| formula | space group | system | method | cell volume per atom [Å³ per atom] | experimental value |
|---|---|---|---|---|---|
| In3Ti | I4/mmm | - | BEEF-vdW | 22.0 | - |
| inverse perovskite SnCa3O | - | +0.75% biaxial strain parallel to (111) | DFT (PBEsol) | 22.0 | unstrained SnCa3O (Pm-3m): volume = 22.59 Å³/atom (diffraction) |